DFT results

MACE-MPA-0 (machine-learned potential) run on Sn₃Sb₂Se₆ in No. 162 finished: formation energy = -0.32 eV/atom
PET-OMat-S+D3(BJ) (machine-learned potential) run on C₃H₅N₅ in No. 14, at 1 GPa finished: lowest zone-center optical phonon frequency (negative if imaginary) = 50.88 cm⁻¹
PBEsol run on Ni₅CuIn₂ intermetallic in No. 166 finished: calculated band gap = 0.00 eV
PBEsol run on SrCaLa2CoTe2O12 in R3 finished: calculated band gap = 0.27 eV
N12 run on LaP in Pm-3m (remark: doubtful: the cell is unstable against strain in DFT) finished: elastic stiffness c11 = 129.8 GPa, elastic stiffness c12 = 52.91 GPa, elastic stiffness c13 = 53.94 GPa, elastic stiffness c33 = 129.9 GPa, elastic stiffness c44 = -3.62 GPa
SevenNet-0+D3(BJ) (machine-learned potential) run on NaScS2 in R-3m, +1.5% uniaxial strain along [11-20] finished: mean atomic volume = 19.5 Å^3/atom
r2SCAN run on Pu₃Sn intermetallic in No. 99, +1% biaxial strain in the (100) plane finished: magnetization M = 0.00 μ_B/atom
TM run on YCr₂Si₂ (yttrium chromium silicide) in No. 139, -1% biaxial strain in the (001) plane finished: magnetization M = 0.00 μ_B/atom
r2SCAN run on Ta2W3Ti2 in R-3m finished: a = 4.563 Å, c lattice constant = 19.22 Å, density ρ = 14.50 g/cc, average nearest-neighbor distance = 2.718 Å
PBEsol run on Cd5Hg2Se2Te5 in R3m finished: calculated band gap = 0.00 eV
r2SCAN run on HfTa₃C₃Si in No. 160 finished: mean atomic volume = 12.9 Å^3/atom
r2SCAN run on CaVIrGe₂ (calcium vanadium iridium germanide) in No. 119 finished: magnetization M = 0.28 μ_B/atom
LDA run on C10H12Br2CuN4O2 in P-1 finished: maximum local spin moment = 0.443 μ_B
r2SCAN run on NaAgBaMnV₂O₈ in No. 156 finished: maximum local spin moment = 4.392 μ_B
HSE06 run on Y3Tl in Pm-3m finished: mean atomic volume = 29.1 Å^3/atom
AM05 run on iron(II) oxide in No. 194 finished: magnetization M = 2.00 μ_B/atom
vdW-DF-cx run on Al₂Ga₂N₃As in No. 156 finished: calculated band gap = 0.00 eV
r2SCAN+D3(BJ)-ATM run on C₁₀H₆N₄O₄ in No. 69, at 0.5 GPa finished: mean atomic volume = 9.3 Å^3/atom [observed: C10H6N4O4 (Fmmm) at ambient pressure: volume 9.86 Å³/atom (293 K, diffraction)]
rVV10 run on W₃MoS₆Se₂ in No. 156 finished: Voigt–Reuss–Hill shear modulus = 36.83 GPa, E_Hill = 90.98 GPa, elastic stiffness c11 = 208.6 GPa, elastic stiffness c12 = 49.25 GPa, elastic stiffness c13 = 13.13 GPa
rVV10 run on selenium in No. 12, at 8 GPa (remark: doubtful: the k-mesh, or the interpolation on it, may be too coarse) finished: relative enthalpy ΔH vs. the R3̄m polymorph = 18.62 meV/atom
HSE06 run on CsInSe₂ (cesium indium selenide) in No. 15 finished: calculated E_g (direct) = 2.980 eV, directional harmonic mean hole mass ⟨1/m_h*⟩⁻¹ = 1.305 m_0
r2SCAN run on CoCu₄In intermetallic in No. 216, +1.6% biaxial strain in the (001) plane, other dimensions held (remark: doubtful: the cells may be in different spin or electronic states, so their differences needn't come from the stated change) finished: magnetization M = 0.33 μ_B/atom
PBEsol run on Ta2NiAs in P21/m, +2% biaxial strain in the (100) plane finished: mean atomic volume = 15.3 Å^3/atom
PBEsol+DMFT run on Sc3CrHf3N8 in R-3m finished: largest screened d-shell local moment in the paramagnetic phase = 2.692 μ_B, maximum instantaneous local moment of a d shell = 2.989 μ_B